Computed values

According to PET-OMat-S (machine-learned potential), iron palladium (space group C2/m) has a VRH shear modulus G of 43.58 GPa, an E_Hill of 119.5 GPa, a VRH Poisson's ratio of 0.370, a polycrystalline longitudinal sound velocity of 4.671 km/s, a polycrystalline shear wave velocity of 2.119 km/s and a Debye temperature from elastic wave velocities of 296.0 K.
At the MACE-MPA-0 (machine-learned potential) level, HfZrTiN3 (space group C2/c) shows a VRH shear modulus G of 129.9 GPa, an E_Hill of 334.1 GPa, a maximum phonon frequency at Γ (simulation cell) of 548.9 1/cm, an E − E(Imm2 ordering) of -3.050 meV/atom, a VRH Poisson's ratio of 0.286 and a polycrystalline longitudinal sound velocity of 7.003 km/s.
At the GFN1-xTB (tight binding) level, Ge9Si5 (space group R3m) shows a VRH shear modulus G of 37.70 GPa, an E_Hill of 96.61 GPa, an elastic stiffness c11 of 129.3 GPa, an elastic stiffness c12 of 49.05 GPa and an elastic stiffness c13 of 42.96 GPa.
At the MACE-MPA-0 (machine-learned potential) level, ordered Ta0.4Nb0.6C (space group C2/m) shows a VRH shear modulus G of 195.1 GPa, an E_Hill of 494.5 GPa, a VRH Poisson's ratio of 0.267, a polycrystalline longitudinal sound velocity of 7.737 km/s, a polycrystalline shear wave velocity of 4.361 km/s and a Debye temperature from elastic wave velocities of 642.9 K.
According to DFT-PBE, wurtzite ZnS (space group P63mc) has a VRH shear modulus G of 32.54 GPa, an E_Hill of 84.16 GPa, an elastic stiffness c11 of 115.3 GPa, an elastic stiffness c12 of 51.56 GPa and an elastic stiffness c13 of 36.53 GPa. Experimentally, it has a shear modulus of 33.3 GPa (single crystal), a Young's modulus of 87.3 GPa (single crystal), a C11 of 131.2 GPa, a C12 of 66.3 GPa and a C13 of 50.9 GPa.
According to PW91, CdHgSTe (space group P3m1) (remark: doubtful) has a VRH shear modulus G of 11.39 GPa, an E_Hill of 31.54 GPa, an elastic stiffness c11 of 61.83 GPa, an elastic stiffness c12 of 40.94 GPa, an elastic stiffness c13 of 32.23 GPa and an elastic stiffness c33 of 73.90 GPa.
At the WC level, CaMg2As2 (space group P-3m1) shows a VRH shear modulus G of 37.84 GPa, an E_Hill of 91.88 GPa, an elastic stiffness c11 of 106.8 GPa, an elastic stiffness c12 of 36.37 GPa and an elastic stiffness c13 of 27.85 GPa.
At the DFT (r2SCAN) level, Al3AsSb2 (space group Imm2) shows a VRH shear modulus G of 35.95 GPa, an E_Hill of 90.27 GPa, a VRH Poisson's ratio of 0.256, a theoretical Vickers hardness (Hv, empirical model) of 5.428 GPa and a polycrystalline longitudinal sound velocity of 5.187 km/s.